Computed values

| Formula | Space group | observed | Theory | Remark | Top optical phonon [cm⁻¹] |
|---|---|---|---|---|---|
| AgAlSeTe | Cc | - | r2SCAN+rVV10 | without LO-TO splitting | 355 |
| Sc8Te | P-62m | - | DFT-r2SCAN | without LO-TO splitting | 250 |
| Al2LiPd | Fm-3m | - | DFT-r2SCAN | without LO-TO splitting | 440 |
| 12R-CrCs2F6Na | - | - | r2SCAN+U | without LO-TO splitting | 563 |
| IrLaP | I41md | - | DFT-r2SCAN | without LO-TO splitting | 332 |
| MoO7SeZn2 | P21 | - | DFT-r2SCAN | without LO-TO splitting | 947 |
| F5OPbV | Pbcm | - | DFT-r2SCAN | has imaginary modes; without LO-TO splitting | 1083 |
| zinc-blende SeZn | - | highest zone-centre phonon 205 cm⁻¹ (zinc blende, powder, 300 K, Raman scattering) | DFT-r2SCAN | without LO-TO splitting | 204 |
| NaCuTe | P4/nmm | - | DFT-r2SCAN | has imaginary modes; without LO-TO splitting | 166 |
| BaS3 | Aea2 | - | r2SCAN+rVV10 | without LO-TO splitting | 477 |
| AgInO8Se2 | C2/m | - | DFT-r2SCAN | without LO-TO splitting | 952 |
| Li5GaO4 | Pbca | - | DFT-r2SCAN | without LO-TO splitting | 746 |
| CaO6SrTiZr | F-43m | - | DFT-r2SCAN | has imaginary modes; without LO-TO splitting | 875 |
| AgBi2FS3 | P21/m | - | DFT-r2SCAN | has imaginary modes; without LO-TO splitting | 305 |
| rosiaite (O6PbSb2) | - | - | DFT-r2SCAN | without LO-TO splitting | 659 |
| Ga2La | P6/mmm | - | DFT-r2SCAN | without LO-TO splitting | 246 |
| NiScTeO6 | P42nm | - | r2SCAN+U | without LO-TO splitting | 759 |
| AsCuHfSi | P4/nmm | - | DFT-r2SCAN | without LO-TO splitting | 321 |
| Ba2MgO3 | C2/c | - | DFT-r2SCAN | without LO-TO splitting | 667 |
| CdSe3Zn2 | Cc | - | r2SCAN+rVV10 | without LO-TO splitting | 225 |
| NH4Ni(HCO2)Cl2 | C2/c | - | r2SCAN+U+rVV10 | without LO-TO splitting | 3406 |
| GaInS3 | P61 | - | DFT-r2SCAN | without LO-TO splitting | 377 |
| O2RbYb | R-3m | - | DFT-r2SCAN | without LO-TO splitting | 485 |
| ZnAl4As4Se | R3m | - | DFT-r2SCAN | without LO-TO splitting | 391 |
| KNaNbO5Sm | P4/nmm | - | DFT-r2SCAN | without LO-TO splitting | 806 |
| V2SiO5 | Fddd | - | PBEsol+U | without LO-TO splitting | 973 |
| B2FO4Sb | P32 | - | DFT-r2SCAN | without LO-TO splitting | 1127 |
| I5La2 | P21/m | - | r2SCAN+rVV10 | without LO-TO splitting | 151 |
| NS3Sm3 | Pnma | - | DFT-r2SCAN | without LO-TO splitting | 590 |
| F3Mo | R-3c | - | r2SCAN+U | without LO-TO splitting | 614 |
| Ba2Mg2Sb3 | C2/m | - | r2SCAN+rVV10 | without LO-TO splitting | 269 |
| FSeZn | C2 | - | DFT-r2SCAN | without LO-TO splitting | 501 |